Computed values

Crystal & Symmetry & System & Theory & Remark & Result & lab value \\
\hline
CsPt5GaSb2 & P4/mmm & (001) surface, another cut & r2SCAN+rVV10 & - & surface energy 0.70 J/m2 & - \\
B2 KCl & Pm-3m & - & r2SCAN+rVV10 & - & net moment 0.00 μB/atom & - \\
ScVGe & I4/mmm & - & r2SCAN meta-GGA & - & largest atomic moment 0.19 μB; magnetisation 0.00 T; size of the spin polarisation at Fermi level 0.0 %; lead of parallel spins over the best other order -6.7 meV per magnetic atom & - \\
Sn$_4$Sr$_3$Te$_7$ & #146 & - & r2SCAN+rVV10 & - & density 5.63 g/cm³; energy above competing phases 46 meV/atom; cohesive energy 3.65 eV/atom & - \\
CF$_2$NY$_3$ & #166 & - & r2SCAN meta-GGA & - & energy of formation -2.45 eV/atom & - \\
BiLiO$_2$ & #72 & - & r2SCAN+D4 & - & density 7.30 g/cm³; energy above competing phases -16 meV/atom & - \\
anion-first In$_2$PAs/AlGaSb$_2$ interface with AlGaSb$_2$ under −1% strain & - & - & HSE06 with PBE spin-orbit shift and PBE potential alignment & positive if it keeps its carrier in the second material & valence band offset 0.468 eV; conduction band offset -0.671 eV & - \\
Pd6AuBi & Fm-3m & - & r2SCAN+rVV10 & - & density 13.51 g/cm³; energy above competing phases -14 meV/atom; cohesive energy 4.32 eV/atom; states at Fermi level 0.57 per eV per atom & - \\
As$_7$Re$_3$ & #229 & compare: mixture & DFT-LDA & - & calculated band gap in LDA 0.00 eV & - \\
rocksalt CaO & - & - & r2SCAN meta-GGA & - & energy of formation -3.22 eV/atom & formation enthalpy -151.9 kcal/mol (rock-salt, 298 K) \\
zincblende NSc & - & - & r2SCAN meta-GGA & - & volume 14.4 Å³/atom & NSc (Fm-3m): volume 10.94 Å³/atom (diffraction) \\
PdPBr & Cmcm & - & r2SCAN meta-GGA & - & calculated band gap of a free layer 0.86 eV & - \\
AgCl$_6$Cs$_2$Sb & #166 & - & r2SCAN+rVV10 & - & net moment 0.00 μB/atom & - \\
InP on +0.5%-strained GaInAs$_2$ (cation first) & - & - & PBE & positive if it keeps its carrier in the second material & valence band offset 0.404 eV; conduction band offset 0.437 eV & - \\
⅔ H + ⅓ F on the C face of 3C-SiC(111) at +2% strain & - & - & DFT (PBEsol) & - & grafting energy 0.482 eV per site & - \\
CrB-type SiZr & - & (010) surface plane & DFT (PBE) & - & work function 3.20 eV & - \\